DFT results

Formula, Symmetry, System, measured, Functional, Volume [A^3/atom]
cubic Li₂S, -, -, volume 15.62 Å³/atom (diffraction), LDA, 14.8
C49 TiSi2, Cmcm, -1% uniaxial strain along [010], unstrained TiSi2 (Fddd): volume 14.14 Å³/atom (diffraction), PBE, 14.2
CdHgZnSe₃, Imm2, -0.75% uniaxial strain along [100], -, PBEsol, 26.3
MoP, P-6m2, -, volume 14.35 Å³/atom (diffraction), r2SCAN, 14.5
TaNb, Cmmm, -, -, PBE+SOC, 18.2
SnGe₅Se₂Te₄, Cm, -1% uniaxial strain along [001], -, LDA, 25.0
Pr₂NiTiO₆, Fm-3m, -, -, PBEsol, 11.3
Sr₂PbTiO₆, P4/mmm, -, -, AM05, 13.7
cubic CdZrO₃, -, -, -, PBEsol, 13.7
B2 RuAl, Pm-3m, -, volume 13.39 Å³/atom (diffraction), optB88-vdW, 13.8
HfPtS₂Se₂, P3m1, -, -, rev-vdW-DF2, 21.8
SbFeO₃, P4mm, -, -, rev-vdW-DF2, 12.8
Cs4Si3Te3, Fmm2, -, -, r2SCAN, 43.3
C₂GeSi₅, Cm, -, -, GFN1-xTB (tight binding), 16.1
ScVSi₂, Pmn2₁, +2% biaxial strain in the (001) plane, -, LDA, 15.1
beta-Co, -, -, volume 11.17 Å³/atom (diffraction), optB88-vdW, 10.8
MnFeNi₂, I-4m2, -, -, PBE, 11.8
chalcopyrite CuGaSe₂, I-42d, +0.8% biaxial strain in the (001) plane, "unstrained CuGaSe2 (I-42d): volume 21.76 Å³/atom (293 K, diffraction)", PBEsol, 21.8
HfTiSe4, P-4m2, -, -, PET-OMAD-S (machine-learned potential), 21.9
ZrSiO₄, P-42₁m, -, ZrSiO4 (I41/amd): volume 10.93 Å³/atom (diffraction), PBE, 10.4
ThCr2Si2-type BaFe₂As₂, -, +2% biaxial strain in the (001) plane, "unstrained BaFe2As2 (I4/mmm): volume 20.43 Å³/atom (293 K, diffraction)", PET-OMAD-S (machine-learned potential), 19.2
TaNbAsP, Imm2, +2% biaxial strain in the (001) plane, -, PBE, 17.2
Zn₄STe₂Se, Pmm2, -, -, RPBE, 27.4
L10 FePt, P4/mmm, +0.8% biaxial strain in the (001) plane, unstrained FePt (P4/mmm): volume 13.80 Å³/atom (diffraction), PBE, 14.1
HfZrN2, Pmmn, -, -, MACE-MPA-0 (machine-learned potential), 11.9
AgCu4NiSn2, Pm, -, -, PBEsol, 14.3
wurtzite HgTe, P63mc, -, HgTe (F-43m): volume 34.01 Å³/atom (diffraction), Stillinger-Weber (force field), 33.7
HfNbTi₂O₈, Cmm2, -, -, SevenNet-0 (machine-learned potential), 11.6
NaSH, P4/nmm, -, -, PBEsol+D3(BJ), 16.7
PtPdNi2Si4, Pm, -, -, PBEsol, 13.3
In₂AuCl₃, P-3m1, -, -, PBE, 28.7
Pb₂ZrGeO₆, Amm2, -1.2% biaxial strain in the (100) plane, -, PBE, 14.1